Simulation summary

formula & space group & theory & result & experimental value \\
\hline
cubic Ta2ReOs & #225 & DFT (r2SCAN) & volume 16 Å³/atom & - \\
tetragonal Mn4TlAs3 & #123 & DFT (r2SCAN) & density 6.18 g/cm³; cohesive energy 3.31 eV/atom & - \\
CsNiF3 & Pm-3m & r²SCAN+U & largest atomic moment 1.77 μB; magnetisation 0.00 T; lead of parallel spins over the best other order -49.9 meV per magnetic atom & CsNiF3 (P63/mmc): ordered moment 2.26 μB (for Ni, neutron diffraction); CsNiF3 (phase not stated): saturation moment per atom 0.12 μB (4.2 K, not the form ordering near 2.7 K) \\
CsCu2VSe4 & Pma2 & DFT (r2SCAN) & volume 30 Å³/atom & - \\
tetragonal LiFeF4 & #113 & r²SCAN+U & density 3.56 g/cm³; energy above competing phases 1 meV/atom & - \\
orthorhombic Na3La2(BO3)3 & #38 & hybrid DFT (HSE06) & calculated band gap 5.5 eV & - \\
tetragonal Mg3BeSe4 & #121 & hybrid DFT (HSE06) & calculated band gap 3.7 eV & - \\
tetragonal CoRh2Pt2 & #123 & DFT (r2SCAN) & volume 14 Å³/atom & - \\
monoclinic KBaSrBiO5 & #9 & DFT (r2SCAN) & volume 18 Å³/atom & - \\
YInZrO5 & Cc & DFT (r2SCAN) & formation energy -3.1 eV/atom & - \\
hexagonal ScBeP & #194 & DFT (r2SCAN) & magnetic moment 0.0 μB/atom & - \\
hexagonal OsBe2 & #189 & DFT (r2SCAN) & density 12.02 g/cm³; cohesive energy 5.57 eV/atom; states at Fermi level 0.043 per eV per atom & - \\